Compound; Symmetry; Case; measured; Functional; Mean atomic volume [Å³/atom]
potassium tantalum oxide (KTaO3); Pm-3m; (001) in-plane biaxial strain of -2%; unstrained KTaO3 (Pm-3m): volume 12.69 Å³/atom (298 K, diffraction); DFT-PBE; 12.7
CdHgZnS3; P3m1; -; -; DFT-PBEsol; 23.0
Hf3Zr3N4O6; Cm; ε_[010] = +2%, uniaxial; -; DFT-r2SCAN; 14.1
Cs3La3Si2I4; Cc; +1% biaxial strain in the (001) plane; -; DFT-PBE; 46.6
In3B4N7; Cm; at 2 GPa; -; rVV10; 12.0
HfZr3Ru2N6; P-3m1; -; -; DFT-PBEsol; 11.5
face-centered cubic copper; -; ε_[111] = +1.6%, uniaxial; unstrained Cu (Fm-3m): volume 11.58 Å³/atom (diffraction); GFN1-xTB (tight binding); 14.0
NbGeO4; P2/c; -; -; DFT-PBE; 10.9
rock-salt copper monochloride; -; -; CuCl (P63mc): volume 21.25 Å³/atom (diffraction); PBE+U; 17.0
β-Si3N4; P63/m; -0.8% biaxial strain in the (0001) plane; unstrained Si3N4 (P63/m): volume 10.40 Å³/atom (295 K, diffraction); DFT-PBEsol; 10.3
Hf2ZrTi2N5; Imm2; (100) in-plane biaxial strain of +0.8%; -; MACE-MPA-0 (machine-learned potential); 11.2
Ta4NbN5; Amm2; (001) in-plane biaxial strain of -3%; -; LAK; 10.6
YTiO3; Pm-3m; -; YTiO3 (Pnma): volume 11.47 Å³/atom (127 K, diffraction); TPSS; 11.6
CdMn2ZnTe4; Cm; (001) in-plane biaxial strain of +1%; -; DFT-PBEsol; 31.0
In2AlGaSSe3; P3m1; -; -; PET-MAD-S 1.6+D3(BJ) (machine-learned potential); 26.1
Hf3Pt; P63/mmc; at 2.5 GPa; -; SevenNet-0 (machine-learned potential); 19.7
silicon(IV) oxide (SiO2); C2; -; SiO2 (P3221): volume 12.55 Å³/atom (diffraction); rSCAN; 17.0
MgCdZn2O4; P3m1; (0001) in-plane biaxial strain of +0.75%; -; MACE-MPA-0 (machine-learned potential); 13.5
Ga2BAs3; Imm2; -; -; DFT-PBE; 20.2
GeSiO4; I-4; -; -; DFT-PBE; 15.9
LuOI; P4/nmm; -; volume 22.80 Å³/atom (293 K, diffraction); PBE+D3(BJ); 22.5
Li2PdIn; F-43m; +2% uniaxial strain along [111]; -; DFT-PBE; 16.6
Ag2PdSn; Pm; -1.5% biaxial strain in the (100) plane; -; DFT-PBEsol; 17.0
Fe2Co3Ag3; P4mm; -; -; PET-OMat-S (machine-learned potential); 13.9
alpha-magnesium dihydride; P4_2/mnm; -; volume 10.27 Å³/atom (diffraction); CHGNet 0.3.0 (machine-learned potential); 10.2
FePO3; R3m; -; -; DFT-PBEsol; 12.5
Ti2SiGe; Pmma; (100) in-plane biaxial strain of +1.5%; -; DFT (LDA); 16.7
Pt4CuAl10; I4/mmm; -; -; EAM (force field); 16.9
CSi2; C2/m; -1.6% biaxial strain in the (100) plane; -; DFT-PBE; 13.1
CrB-type nickel monoboride; -; ε_[001] = -1.5%, uniaxial; unstrained NiB (Cmcm): volume 8.02 Å³/atom (diffraction); DFT (LDA); 7.6
ZnHgSeTe; Pmm2; (001) in-plane biaxial strain of +3%; -; DFT-PBE; 30.6
HfWN2; Cm; -; -; DFT-PBEsol; 10.8